DFT results

As measured, unstrained Mg2GeO4 (Fd-3m) has a highest zone-centre phonon of 777 cm⁻¹ (powder, Raman). At the DFT (PBEsol) level, spinel magnesium orthogermanate (under biaxial strain of -1% in the (001) plane) (remark: without LO-TO splitting) shows a top optical phonon of 757 cm⁻¹.

According to DFT (PBEsol), Rb$_{2}$KWS$_{4}$ (I$\bar{4}$2m, No. 121) has an energy of formation of -0.95 eV per atom.

According to vdW-DF-C09, Hf$_{2}$SnS$_{3}$Se$_{3}$ (P3m1, No. 156) (under biaxial strain of +3% in the (0001) plane) has a volume of 23.8 Å³ per atom.

At the DFT (r2SCAN) level, Mg5CdPt4Au2 (I4/mmm) (at 5 GPa) shows a change in volume of -3.702 %.

At the hybrid DFT (HSE06) level, Au$_{2}$SiSb (R3m, No. 160) (lattice parameters set to Au$_{2}$GaSb values) shows a theoretical band gap of 0.00 eV.

According to DFT (r2SCAN), LuPdP (Amm2, No. 38) has a volume of 18.0 Å³ per atom.

According to DFT (r2SCAN), NaMgAs (P4/nmm) has a mean lattice thermal conductivity at 300 K of 2.575 W/(m K), a lattice thermal conductivity across the c axis at 300 K of 3.044 W/(m K), a lattice thermal conductivity along the c axis at 300 K of 1.637 W/(m K) and a mean lattice thermal conductivity at 300 K with a single isotope of each element of 2.630 W/(m K).

At the PBEsol on HSE06 bands+SOC level, Na$_{2}$AsH (I4mm, No. 107) shows an electron mobility at 300 K (mean over directions) of 188.6 cm²/(V s), an electron mobility at 300 K (in the basal plane) of 226.0 cm²/(V s), an electron mobility at 300 K (along c) of 113.7 cm²/(V s), a hole mobility at 300 K (mean over directions) of 24.29 cm²/(V s), a hole mobility at 300 K (in the basal plane) of 28.90 cm²/(V s) and a hole mobility at 300 K (along c) of 15.07 cm²/(V s).

In experiments on unstrained Ti (P63/mmc), the volume is 17.66 Å³/atom (diffraction). According to PET-MAD-S 1.6 (machine-learned potential), α-Ti (P63/mmc) (+1% uniaxial strain along [0001]) has a volume of 17.5 Å³ per atom.

At the DFT (PBEsol) level, MgHg$_{2}$SeTe$_{2}$ (P3m1, No. 156) shows an elastic constant C44 of 10.36 GPa, a Poisson's ratio (Hill average) of 0.365, a longitudinal speed of sound in a polycrystal of 2.993 km/s, a transverse speed of sound in a polycrystal of 1.381 km/s and an elastic Debye temperature of 145.6 K.

According to vdW-DF-C09, MgYZn$_{2}$Hg (I$\bar{4}$m2, No. 119) (remark: without LO-TO splitting) has a top optical phonon of 280 cm⁻¹.

At the HISS level, wurtz-kesterite Ag$_{2}$ZnSiS$_{4}$ (-3% axial strain in the [001] direction) (remark: without LO-TO splitting) shows a top optical phonon of 553 cm⁻¹.

According to DFT (PBEsol), Co$_{2}$Pt$_{2}$NiAl (P4mm, No. 99) has a volume of 12.4 Å³ per atom.

According to hybrid DFT (HSE06), Ti$_{2}$InGa (P4/mmm, No. 123) has a theoretical band gap of 0.00 eV.

According to DFT (r2SCAN), NbNi$_{6}$Ga (P4/mmm, No. 123) has a volume of 11.5 Å³ per atom.

According to hybrid DFT (HSE06), In$_{4}$LaY (F$\bar{4}$3m, No. 216) (remark: without LO-TO splitting) has a top optical phonon of 202 cm⁻¹.

According to MACE-MPA-0 (machine-learned potential), Sc$_{3}$TiIr$_{4}$ (P4/mmm, No. 123) (remark: doubtful: it relaxed to a cell whose proportions differ from the given one's by over 8%) has a lowest optical phonon at the zone centre (negative if imaginary) of 58.23 cm⁻¹.

According to DFT (PBEsol), In$_{3}$Al$_{2}$N$_{4}$As (R3m, No. 160) (under biaxial strain of -1% in the (10$\bar{1}$0) plane) has a lowest optical phonon at the zone centre (negative if imaginary) of 41.08 cm⁻¹.

According to rVV10, TiPtS$_{3}$Se (P3m1, No. 156) (remark: without LO-TO splitting) has a top optical phonon of 347 cm⁻¹.

At the DFT (r2SCAN) level, Ca$_{3}$AlN (Pm$\bar{3}$m, No. 221) (lattice parameters set to Ca$_{3}$GaN values) (remark: without LO-TO splitting) shows a top optical phonon of 306 cm⁻¹.

At the r2SCAN+rVV10 level, SrPb$_{5}$Te$_{6}$ (C2/m, No. 12) (under biaxial strain of +4.5% in the (010) plane) shows an energy relative to the unstrained cell of 32.36 meV/atom and a mean in-plane stress, positive in tension of 3.090 GPa.

At the DFT-LDA level, Cd2Zn2S3Te (R3m) (-1% biaxial strain in the (0001) plane) shows an energy relative to the unstrained cell of 1.612 meV/atom and a mean in-plane stress, positive in tension of -1.120 GPa.

At the DFT (PBEsol) level, NiCu$_{2}$Sn$_{2}$ (P$\bar{6}$m2, No. 187) (shear strain of +2.4% between the [1$\bar{1}$00] and [0001] directions) shows a density of states within about 0.2 eV of the Fermi level of 0.265 states/eV per atom, an energy relative to the unstrained cell of 1.364 meV/atom and a shear stress of 1.105 GPa.

According to DFT (r2SCAN), rubidium orthovanadate (P$\bar{4}$3m, No. 215) has a volume of 22.6 Å³ per atom.